Simulation summary

Within r2SCAN, TaSnTiSe6 (space group P3m1, trigonal) (remark: doubtful: it includes the strain energy of another functional's geometry) is found to have a formation energy of -0.8 eV atom⁻¹.
Within OFR2, Rh2Al3 (space group Fddd) is found to have an electronic density of states near the Fermi level (within about 0.2 eV) of 0.265 states/eV per atom.
Within PBEsol, GaIn2BP4 (space group I-42m, tetragonal) (using the In2GaBAs4 cell parameters) is found to have a C33 of 98.11 GPa, a C44 of 50.60 GPa, a Poisson's ratio (Voigt–Reuss–Hill average) of 0.159, a longitudinal acoustic velocity (polycrystalline average) of 5.076 km s⁻¹, a vt (polycrystal) of 3.232 km s⁻¹ and a Debye temperature derived from elastic moduli of 374.6 K.
Within MACE-MPA-0 (machine-learned potential), hexagonal LiO is found to have a V/N of 9 Å3/atom. In the lab, LiO (P63/mmc) shows a volume of 8.47 Å³/atom (diffraction).
Rb4SiO4 (space group P-1, triclinic) (uniaxial [100] strain of -1%) was studied in r2SCAN, where its V/N equals 20 Å3/atom.
scheelite-type VLuO4 (space group I4_1/a, tetragonal) was studied in r2SCAN, where its unit cell dimension a equals 4.983 Å, its lattice parameter c equals 11.01 Å, its calculated density equals 7.047 g/cm^3, its average distance from each atom to its closest neighbor equals 1.825 Å, its minimum first-shell distance around Lu equals 2.306 Å and its longest Lu bond length in the first coordination shell equals 2.341 Å. Experiment gives VLuO4 (zircon type, I41/amd) a density of 6.23 g/cm³.
Sn2Cd3SSe4 (space group R3m, rhombohedral) was studied in r2SCAN, where its V/N equals 31 Å3/atom.
Within HSE06, CuFeSr2O4 (space group C2/m, monoclinic) (under 1.5 GPa) is found to have a theoretical VBM–CBM gap of 2.5 eV.
Within MACE-MPA-0 (machine-learned potential), AlZr2La (space group Cmcm, orthorhombic) (remark: doubtful: the cell is unstable against strain in DFT) is found to have a Hill-averaged shear modulus GH of 21.70 GPa, an E_VRH of 58.21 GPa, a Poisson's ratio (Voigt–Reuss–Hill average) of 0.341, a longitudinal acoustic velocity (polycrystalline average) of 4.006 km s⁻¹, a vt (polycrystal) of 1.967 km s⁻¹ and a Debye temperature derived from elastic moduli of 222.6 K.
Within r2SCAN+rVV10, ZnHg2Te3 (space group Immm, orthorhombic) (using the Cd2ZnTe3 cell parameters) is found to have an electronic density of states near the Fermi level (within about 0.2 eV) of 0.513 states/eV per atom.
C6H18Cr2N12 (space group R-3, rhombohedral) (uniaxial [1-100] strain of +0.8%) was studied in r2SCAN+rVV10, where its lattice parameter c equals 10.75 Å, its calculated density equals 1.577 g/cm^3, its average distance from each atom to its closest neighbor equals 1.121 Å, its minimum first-shell distance around C equals 1.163 Å, its longest C bond length in the first coordination shell equals 1.164 Å and its avg. transverse strain εT equals -0.242 %.
TiNi4Ge5 (space group P4/mmm) was studied in PBEsol, where its V/N equals 13 Å3/atom.
CuAgNi2Al2 (space group Amm2) was studied in r2SCAN, where its calculated density equals 7.431 g/cm^3, its average distance from each atom to its closest neighbor equals 2.475 Å, its unit cell dimension a equals 2.906 Å, its cell parameter along the b axis equals 4.219 Å, its lattice parameter c equals 12.49 Å and its mean distance d_avg of the 12 nearest atoms from the Ag site equals 2.710 Å.
Mn7Fe (space group Fm-3m) was studied in r2SCAN, where its bulk modulus B0 equals 293 GPa.
Within mBJ, ScGe3O6H3 (space group R3m, rhombohedral) (remark: doubtful) is found to have a reciprocal of the direction-averaged inverse hole effective mass of 4.572 m_0.
Al2CoW2Nb (space group Pmma, orthorhombic) was studied in MS-B86bl, where its electronic density of states near the Fermi level (within about 0.4 eV) equals 0.823 states/eV per atom.